Computed values

ordered Sn1.5Si0.5GeC [Cmm2]
functional: DFT-PBE
V/N: 20.4 Å3/atom

ZrPtGe2 [Pmn21]
functional: MACE-MPA-0 (machine-learned potential)
V/N: 18.5 Å3/atom

Li3VS4 [P-43m]
functional: LAK
V/N: 25.8 Å3/atom

ordered Hf0.5Ti0.5VO4 [Pmmm]
functional: MACE-MPA-0 (machine-learned potential)
V/N: 11.1 Å3/atom

spinel Lu2MgS4
functional: SevenNet-l3i5 (machine-learned potential)
V/N: 23.8 Å3/atom
expt.: volume 23.44 Å³/atom (diffraction)

antiferrodistortive SrTiO3
functional: MACE-MPA-0 (machine-learned potential)
V/N: 12.2 Å3/atom
expt.: volume 11.84 Å³/atom (diffraction)

TiNbS4 [Cmmm]
functional: DFT-PBEsol
V/N: 19.3 Å3/atom

CuPt-ordered GaP0.5As0.5
functional: PET-OMAD-S (machine-learned potential)
V/N: 21.6 Å3/atom

SnGeSi4 [Imm2]
functional: DFT-PBEsol
V/N: 22.6 Å3/atom

YTaO4 [P21]
functional: MACE-MPA-0 (machine-learned potential)
V/N: 12.3 Å3/atom
expt.: YTaO4 (P2/c): volume 12.22 Å³/atom (diffraction)

Ba2ZrSnO6 [Fm-3m]
functional: DFT-r2SCAN
V/N: 14.5 Å3/atom

fcc Co
functional: DFT-PBEsol
V/N: 10.4 Å3/atom
expt.: volume 11.17 Å³/atom (diffraction)